| Formula | Space group | Case | Theory | Remark | Result | expt. |
|---|---|---|---|---|---|---|
| tetragonal TaMoN | P4/nmm | (100) surface plane, 4.6 Å film | DFT-r2SCAN | doubtful: it includes the strain energy of another functional's geometry | surface energy per unit area 3.36 J/m^2 | - |
| 2H-WSSe | P6₃mc | two-dimensional structure, 3 layers | WC | - | theoretical direct gap Eg,dir 0.485 eV | WSSe (alloy, P63/mmc): optical gap 1.77 eV (1 layer, micro-photoluminescence peak) |
| orthorhombic ScCoSi | Pnma | (010) surface plane, 5.9 Å film | DFT-PBEsol | - | work function φ 4.22 eV | - |
| orthorhombic Sc₃In₂N₅ | Immm | - | PET-OMat-S (machine-learned potential) | - | average volume per atom 12.1 Å^3/atom | - |
| tetragonal CaMgF₄ | I4₁md | - | DFT-r2SCAN | - | cell length a 6.924 Å; unit cell dimension c 6.634 Å | - |
| LaAgOS | P4/nmm | (100) surface, 8.2 Å film | DFT-PBE | - | mean nearest-neighbour distance 2.395 Å; film thickness t from the outermost nuclear positions 6.121 Å; closest atom–atom distance 2.245 Å | - |
| tetragonal VIr₃ | I4/mmm | copper substituting for iridium (site 2 of 2), 1 in 24 | AM05 | - | N(E) within ~0.4 eV of EF 0.796 states/eV per atom | - |
| rock salt NbC | - | - | LAK | - | N(E) within ~0.4 eV of EF 0.332 states/eV per atom | - |
| orthorhombic Mg₅ZnO₆ | Cmmm | antimony substituting for magnesium (site 2 of 3), 1 in 10 | DFT (LDA) | doubtful: it includes the strain energy of another functional's geometry | substitution energy 8.09 eV | - |
| rock-salt BaO | Fm-3m | (001) surface, 8.4 Å film | rev-vdW-DF2 | - | ionization energy 3.34 eV | BaO (Fm-3m): ionisation energy 5 eV (photoemission threshold) |
| orthorhombic InGaAsN | I2₁2₁2₁ | - | DFT-PBEsol | doubtful | N(E) within ~0.4 eV of EF 0.018 states/eV per atom | - |
| hexagonal AgAlO₂ | P6₃/mmc | nitrogen substituting for oxygen, 1 in 16 | SevenNet-l3i5 (machine-learned potential) | - | substitution energy 4.77 eV | - |
| orthorhombic MgGeO₂ | Pnma | (001) surface plane, 5.0 Å film | DFT-r2SCAN | - | electron affinity 2.89 eV | - |
| hexagonal NbW₂Mo₃S₆Se₆ | P6̄2m | - | GFN1-xTB (tight binding) | - | average volume per atom 18.0 Å^3/atom | - |
| orthorhombic ScGaN₂ | Pmc2₁ | - | DFT-PBEsol | - | cell length a 3.352 Å; lattice constant b 5.918 Å; unit cell dimension c 5.100 Å; crystallographic density Dx 4.684 g/cm^3; mean nearest-neighbour distance 1.978 Å; closest atom–atom distance 1.932 Å | - |
| D023 TiAl₃ | - | (100) surface plane, 5.8 Å film | DFT-r2SCAN | - | N(E) within ~0.2 eV of EF 0.575 states/eV per atom | - |